First-principles data

InPdAu4 (C2/m) by r2SCAN → mean atomic volume 17.5 Å³/atom
NbCuO3 (C2/m), (001) plane strained biaxially by +2% by HSE06 → lattice constant a 9.754 angstrom, unit-cell parameter b 8.720 angstrom, unit-cell parameter c 6.826 angstrom, volumetric mass density 4.682 g cm⁻³, average distance from each atom to its closest neighbor 1.840 angstrom, minimum distance from Nb to its nearest neighbors 1.770 angstrom; vs lab value: NbCuO3 (C2/m): a = 9.499, b = 8.439, c = 6.768 Å (powder X-ray diffraction, on the paper's own axes)
In6Rh (P4/mmm) by LDA → average DOS within approximately ±0.2 eV of the Fermi level 0.488 states/eV per atom
GeSi5C5Sn (P3m1) by HSE06 → lowest optical-branch frequency at the BZ center (negative for an imaginary mode) 70.09 cm⁻¹
Al6InP6As (R3m) by revPBE0 → mean atomic volume 21.8 Å³/atom
CdBeSeTe (Pmm2), uniaxial [001] strain of +1.5% by PBEsol0 → calculated minimum vertical band gap 2.347 eV
GeSi3 (P-6m2), biaxially strained by -3% in the (0001) plane, cell otherwise fixed by PBEsol → calculated energy band gap 0.16 eV
NbTe2Br2 (P-1) by rev-vdW-DF2 → mean atomic volume 30.1 Å³/atom
fluorite-type PtAl2 (Fm-3m), -3.6% uniaxial strain along [001] by HSE06 (remark: without LO-TO splitting) → top zone-centre optical mode 333 cm⁻¹
BiSbAlS4Br (Cm) by HSE06+D3(BJ) → lowest optical-branch frequency at the BZ center (negative for an imaginary mode) 55.72 cm⁻¹
monoclinic Cu2SiS3, (001) plane strained biaxially by +1.5% by B3LYP → calculated minimum vertical band gap 2.792 eV; vs lab value: unstrained Cu2SiS3 (Cc): band gap 2.56 eV (powder)
PbKCsF6 (P3m1) by HSE06 → frequency of the highest optical mode at Γ in the computed cell 521.4 cm⁻¹